ScInSnAl [P-1, No. 2] by PBEsol → volume 20.9 Å³ per atom
WIr2 [Cmcm, No. 63], with the lattice vectors of WNi2 by r2SCAN → mean distance to the nearest neighbour 2.550 Å, mean distance from the Ir site to its 12 nearest neighbours 2.574 Å
Cd3HgTe4 [P-43m] by PBEsol+D3(BJ) (remark: doubtful: it includes the strain energy of another functional's geometry) → energy of mixing from CdTe and HgTe in the F-43m structure 2.715 meV/atom
purple plague (AuAl2), (111)-plane biaxial strain: -1% by PET-OMat-S (machine-learned potential) → volume 18.4 Å³ per atom; vs experiment: unstrained AuAl2 (Fm-3m): volume 18.00 Å³/atom (diffraction)
Mg2Pd2Al [Immm, No. 71], under uniaxial strain of +0.5% in the [001] direction by PBEsol → volume 17.2 Å³ per atom
Mg3Cd3Se2Te4 [P3m1, No. 156], (0001)-plane biaxial strain: +1% by PBEsol → lowest optical phonon at the zone centre (negative if imaginary) 20.48 cm⁻¹
Ti2VCu [P4_2/mmc, No. 131], with the lattice vectors of Ti2VAu by r2SCAN (remark: without LO-TO splitting) → highest zone-center phonon 326 cm⁻¹
Ta2P [P-62m] by PBEsol → elastic constant C33 366.7 GPa, elastic constant C44 132.2 GPa, Poisson's ratio (Hill average) 0.321, longitudinal speed of sound in a polycrystal 5.098 km/s, transverse speed of sound in a polycrystal 2.621 km/s, elastic Debye temperature 352.2 K
YInCu2O4 [R-3m, No. 166], 1/1 SL by PET-OMat-S (machine-learned potential) → shear modulus (Hill average) 54.99 GPa, Young's modulus (Hill average) 142.7 GPa, elastic constant C11 181.5 GPa, elastic constant C12 54.16 GPa, elastic constant C13 84.87 GPa, elastic constant C33 285.8 GPa
MgSn8 [I4/mmm] by PBEsol → density 6.976 g/cm³, mean distance to the nearest neighbour 3.224 Å, lattice constant a 10.41 Å, lattice constant c 4.278 Å, mean distance from the Sn site to its 12 nearest neighbours 3.332 Å
Ti4InC2Se [P-6m2] by r2SCAN → density of states within about 0.2 eV of the Fermi level 0.261 states/eV per atom
c-sodium tetrathioantimonate by MACE-MPA-0 (machine-learned potential) → volume 24.0 Å³ per atom; vs experiment: Na3SbS4 (P-421c): volume 23.39 Å³/atom (diffraction)
Cu5Bi [C2/m, No. 12] by r2SCAN (remark: without LO-TO splitting) → highest zone-center phonon 211 cm⁻¹
SiAsS [P-1, No. 2] by rVV10 → formation energy -0.33 eV per atom
SrSnO2 [Pmmn] by PBEsol (remark: doubtful) → electron effective mass 0.71 electron masses
MgLu2N [P6_3/mmc, No. 194] by LAK → calculated band gap 0.00 eV
CrRh4 [I4/m], -1% uniaxial strain along [100] by PBEsol → volume 13.1 Å³ per atom
diiron silicide [P-3m1, No. 164] by HSE06 (remark: doubtful: the cells may be in different spin or electronic states, so their differences needn't come from the stated change) → density of states within about 0.2 eV of the Fermi level 0.432 states/eV per atom, spin polarisation near the Fermi level -50.27 %, largest spin moment on one atom 3.092 μB
PtPbF6 [R-3] by AK13 (remark: doubtful) → electron effective mass 1.71 electron masses
TiPtSi [P-62m, No. 189] by MS1 → formation energy -0.99 eV per atom
chalcopyrite ZnSiP2 [I-42d], at 2.5 GPa by TASK → calculated smallest direct gap 1.932 eV; vs experiment: ZnSiP2 (chalcopyrite, I-42d) at ambient pressure: smallest direct gap 2.98 eV (A transition, pseudodirect material)
ThCr2Si2-type BaRu2As2 [I4/mmm, No. 139] by r2SCAN → resistivity from phonons at 300 K (in the basal plane) 25.43 μΩ cm, resistivity from phonons at 300 K (along c) 40.87 μΩ cm, electron-phonon coupling constant λ 0.225, electrons' mean free path at 300 K 9.793 nm; vs experiment: resistivity 170 μΩ cm (polycrystal, 310 K, DC four-probe)
NdTeF [Cmme, No. 67] by N12 → largest spin moment on one atom 3.146 μB
Cs2BeO2 [I4/mmm, No. 139] by HSE06 → calculated band gap 4.21 eV